First-principles data

Measurements on BaSi2 (high-pressure form, EuGe2 type, P-3m1) find a density of 4.26 g/cm³. Measurements on unstrained BaSi2 (P-3m1) find a = 4.047, c = 5.33 Å (experimental value quoted from Evers). With r2SCAN meta-GGA, we obtain for trigonal BaSi₂ (uniaxial strain ε = -2% along [11̄00]) an a of 4.000 Å, a lattice constant c of 5.402 Å, a density ρ of 4.236 g cm⁻³, an average nearest-neighbour interatomic distance of 2.709 Å, a minimum first-shell distance around Si of 2.412 Å and a longest Si bond length in the first coordination shell of 2.433 Å. Calculations on TlOBr (space group Pmmn) with r²SCAN+D3(BJ) yield an a of 3.787 Å, a b-axis length of 4.178 Å, a lattice constant c of 8.748 Å, a density ρ of 7.205 g cm⁻³ and an average nearest-neighbour interatomic distance of 2.393 Å. With rev-vdW-DF2, we obtain for TaPtSe₄ (space group P2/m) an a of 5.905 Å, a b-axis length of 3.650 Å, a lattice constant c of 6.286 Å, a density ρ of 8.480 g cm⁻³, an average nearest-neighbour interatomic distance of 2.567 Å and a cell angle beta (conventional cell) of 90.37 deg. With r2SCAN meta-GGA, we obtain for TaW₄MoN₆ (space group P3m1) an a of 2.953 Å, a lattice constant c of 19.02 Å, a density ρ of 12.67 g cm⁻³ and an average nearest-neighbour interatomic distance of 1.982 Å. Measurements on PbO (Pbcm) find a = 5.489, b = 5.891, c = 4.775 Å (diffraction, on the paper's own axes) and a density of 9.71 g/cm³ (orthorhombic). Calculations on β-PbO (space group Pbcm) with r²SCAN+D3(BJ) yield an a of 5.937 Å, a b-axis length of 5.531 Å, a lattice constant c of 4.723 Å, a density ρ of 9.561 g cm⁻³ and an average nearest-neighbour interatomic distance of 2.233 Å. Calculations on Bi₂YInO₆ (space group Pc) ((001) biaxial strain, ε = -1.2%) with r2SCAN meta-GGA yield an a of 5.633 Å, a b-axis length of 6.015 Å, a lattice constant c of 10.25 Å, a density ρ of 8.128 g cm⁻³, an average nearest-neighbour interatomic distance of 2.179 Å and a minimum first-shell distance around In of 2.140 Å. Experiment gives SiO2 (coesite, C2/c) a = 7.143, c = 12.36 Å (296 K, monoclinic setting with gamma = 120 deg, X-ray diffraction, on the paper's own axes). Experiment gives unstrained SiO2 (moganite, C2/c) a density of 2.55 g/cm³. Calculations on coesite (SiO₂) (uniaxial strain ε = -0.8% along [001]) with HSE06 hybrid DFT yield an a of 7.179 Å, a b-axis length of 12.45 Å, a lattice constant c of 7.126 Å, a density ρ of 2.883 g cm⁻³, an average nearest-neighbour interatomic distance of 1.610 Å and a minimum first-shell distance around Si of 1.601 Å. With r2SCAN meta-GGA, we obtain for MgLaLuO4 (space group Aem2) (at 4 GPa) an a of 5.519 Å, a b-axis length of 5.355 Å, a lattice constant c of 11.82 Å, a density ρ of 7.648 g cm⁻³, an average nearest-neighbour interatomic distance of 2.062 Å and a minimum first-shell distance around Mg of 1.940 Å. Calculations on PtV₂S₆ (space group C2/m) (uniaxial strain ε = -1% along [010]) with r²SCAN+D3(BJ) yield an a of 11.71 Å, a b-axis length of 3.037 Å, a lattice constant c of 9.649 Å, a density ρ of 5.233 g cm⁻³, an average nearest-neighbour interatomic distance of 2.341 Å and a minimum first-shell distance around V of 2.350 Å. Calculations on C6HF5O (space group Cc) (-1% uniaxial strain along [100]) with r²SCAN+D3(BJ) yield an a of 20.94 Å, a b-axis length of 5.662 Å, a lattice constant c of 16.20 Å, a density ρ of 2.134 g cm⁻³, an average nearest-neighbour interatomic distance of 1.280 Å and a minimum first-shell distance around O of 0.968 Å. Calculations on HgPb₃Se₂Te₂ (space group Cmmm) ((010) biaxial strain, ε = +1.2%) with r2SCAN meta-GGA yield an a of 8.840 Å, a b-axis length of 12.95 Å, a lattice constant c of 4.405 Å, a density ρ of 8.139 g cm⁻³, an average nearest-neighbour interatomic distance of 3.062 Å and a minimum first-shell distance around Te of 2.993 Å. Experiment gives IrCuAl2 (Cmme) a = 5.065 Å (X-ray powder diffraction, on the paper's own axes). With r2SCAN meta-GGA, we obtain for IrCuAl₂ (space group Cmme) (at a pressure of 1.5 GPa) an a of 5.060 Å, a b-axis length of 8.035 Å, a lattice constant c of 5.189 Å, a density ρ of 9.751 g cm⁻³, an average nearest-neighbour interatomic distance of 2.537 Å and a minimum first-shell distance around Ir of 2.551 Å. Measurements on C28H30O2S2 (P-1) find a = 5.118, b = 7.873, c = 15.815 Å (single crystal, 293 K, single-crystal X-ray diffraction, on the paper's own axes). Calculations on C28H30O2S2 (space group P-1) with HSE06+D3 yield an a of 4.999 Å, a b-axis length of 7.998 Å, a lattice constant c of 15.20 Å, a density ρ of 1.305 g cm⁻³, an average nearest-neighbour interatomic distance of 1.166 Å and a minimum first-shell distance around O of 1.216 Å. Calculations on Cr₃Ir₁₃ (space group Amm2) with DFT (PBEsol) (remark: doubtful) yield an a of 7.575 Å, a b-axis length of 7.565 Å, a lattice constant c of 7.591 Å, a density ρ of 20.27 g cm⁻³ and an average nearest-neighbour interatomic distance of 2.625 Å. Calculations on ordered In₀.₅Ga₀.₅Te (space group I222) (at a pressure of 1 GPa) with r2SCAN meta-GGA yield an a of 6.938 Å, a b-axis length of 8.253 Å, a lattice constant c of 8.342 Å, a density ρ of 6.115 g cm⁻³, an average nearest-neighbour interatomic distance of 2.870 Å and a minimum first-shell distance around Ga of 2.653 Å. As measured, unstrained PbS (galena, Fm-3m) has a density of 7.4 g/cm³. With r²SCAN+rVV10, we obtain for PbS (space group P6₃mc) ((0001) biaxial strain, ε = +1%) an a of 4.018 Å, a lattice constant c of 16.92 Å, a density ρ of 6.717 g cm⁻³, an average nearest-neighbour interatomic distance of 2.690 Å, a minimum first-shell distance around Pb of 2.690 Å and a longest Pb bond length in the first coordination shell of 2.690 Å.